Compound  Space group  System  Theory  Volume per atom [Å^3/atom]  expt.
ordered In0.75Ga0.25Te0.5Se0.5  C2  +0.75% (010) biaxial strain  PET-MAD-S 1.6 (machine-learned potential)  30.8  -
Sc3InAlN5  R3m  -  PBE  11.2  -
zinc-blende tantalum nitride  -  -  PBE  13.3  TaN (P6/mmm): volume = 11.31 Å³/atom (diffraction)
TaNiAl2  I-4m2  -  PBE  14.8  -
tin dioxide (SnO2)  Fd-3m  -  MACE-MPA-0 (machine-learned potential)  30.0  SnO2 (P42/mnm): volume = 11.92 Å³/atom (diffraction)
B5P4Sb  Imm2  -  PET-MAD-S 1.6 (machine-learned potential)  12.8  -
CrMoO6  P4mm  -  PBE  14.8  -
AlInMnNi  P4/mmm  +2% (001) biaxial strain  MACE-MPA-0 (machine-learned potential)  14.8  -